Q: What does DFT-LDA give for a neutral O vacancy (4-fold site) in BaPbHf2O6 (Amm2) (40-atom cell) (remark: doubtful)?
A: The theoretical widest gap near the Fermi level is 1.582 eV.

Q: What does HSE06 hybrid DFT give for a neutral P vacancy (next to 2 Al and 2 In) in monoclinic InAl7P3As5 (No. 8) (calculated in a cell of 48 atoms) (remark: doubtful: the run may have ended in a false, metastable or unconverged electronic or spin state)?
A: The theoretical widest gap near the Fermi level is 1.356 eV, the theoretical gap between filled and empty levels is 0.000 eV, the net spin moment of the cell is 0.000 μB and the largest spin moment on one atom is 0.000 μB.

Q: What does DD-r2SCANH give for tetragonal SiO2 (No. 122)?
A: The theoretical widest gap near the Fermi level is 10.81 eV and the theoretical gap between filled and empty levels is 10.81 eV.
When SiO2 (amorphous) is measured, the band gap is 8.9 eV (approximate).

Task: estimate the DD-PBE0 result for Rb substituting for K (site 2 of 2) in monoclinic K2CaHfSe4 (No. 10) (1 out of 8).
Answer: theoretical widest gap near the Fermi level 1.899 eV and theoretical gap between filled and empty levels 1.899 eV

Task: estimate the HISS result for a neutral Zn-on-Cd antisite (site 1 of 3) in Mg2Cd3Zn3S8 (Pm) (32-atom cell).
Answer: theoretical widest gap near the Fermi level 3.399 eV and theoretical gap between filled and empty levels 3.399 eV

Q: What does DFT (PBEsol) give for CaAgF4 (C2/c)?
A: The theoretical widest gap near the Fermi level is 3.352 eV and the theoretical gap between filled and empty levels is 0.000 eV.

Task: estimate the HSE06 hybrid DFT result for a neutral Y vacancy in rhombohedral Y2Sc2GaN5 (No. 166) (calculated in a cell of 30 atoms) (remark: doubtful: the moment doesn't fit the electron count, so bands are partly filled on this k-mesh).
Answer: theoretical widest gap near the Fermi level 1.607 eV, theoretical gap between filled and empty levels 0.000 eV, net spin moment of the cell 2.5 μB and largest spin moment on one atom 0.364 μB

Q: What does DFT (PBEsol) give for Br substituting for Se (site 2 of 2) in a sheet of VTeSe4 (1 out of 24)?
A: The theoretical widest gap near the Fermi level is 0.476 eV and the theoretical gap between filled and empty levels is 0.000 eV.

Q: What does optB88-vdW give for a neutral Pb-on-Tl antisite defect in monoclinic Tl2PbHfSe4 (No. 15) (calculated in a cell of 32 atoms) (remark: doubtful: the moment doesn't fit the electron count, so bands are partly filled on this k-mesh)?
A: The theoretical widest gap near the Fermi level is 0.540 eV and the theoretical gap between filled and empty levels is 0.000 eV.

Task: estimate the HSE06 hybrid DFT result for P substituting for Se (4-fold site) in orthorhombic BaYCuSe3 (No. 63) (1 out of 18).
Answer: theoretical widest gap near the Fermi level 1.497 eV and theoretical gap between filled and empty levels 0.000 eV

Task: estimate the HSE06 hybrid DFT result for a neutral Po interstitial in zinc-blende BePo (F-43m) (32-atom cell).
Answer: theoretical widest gap near the Fermi level 0.650 eV, theoretical gap between filled and empty levels 0.000 eV, net spin moment of the cell 2 μB and largest spin moment on one atom 0.446 μB

Task: estimate the HSE06 hybrid DFT result for Cr substituting for Ge in double perovskite MgLa2GeO6 (1 out of 4) (remark: doubtful).
Answer: theoretical widest gap near the Fermi level 2.717 eV

Task: estimate the HSE06 hybrid DFT result for Bi substituting for Ti (site 3 of 3) in monoclinic Ti3SiO8 (No. 6) (1 out of 6).
Answer: theoretical widest gap near the Fermi level 1.467 eV, theoretical gap between filled and empty levels 1.135 eV, net spin moment of the cell 1 μB and largest spin moment on one atom 0.169 μB

Q: What does TM give for S substituting for O in orthorhombic Rb2PdN2O4Cl2 (No. 64) (1 out of 16)?
A: The theoretical widest gap near the Fermi level is 1.669 eV and the theoretical gap between filled and empty levels is 1.669 eV.

Q: What does PBE0-1/3 give for monoclinic Ca2MnWO6 (No. 14) (remark: not the ground state)?
A: The theoretical widest gap near the Fermi level is 4.338 eV, the theoretical gap between filled and empty levels is 4.338 eV and the largest spin moment on one atom is 4.435 μB.
In the lab, it shows an ordered moment of 4.91 μB (for Mn, 1.9 K, neutron powder diffraction).

Task: estimate the DFT-LDA result for a neutral Br vacancy (3-fold site) in tetragonal Rb2PoBr6 (No. 87) (calculated in a cell of 36 atoms).
Answer: theoretical widest gap near the Fermi level 1.290 eV and theoretical gap between filled and empty levels 0.415 eV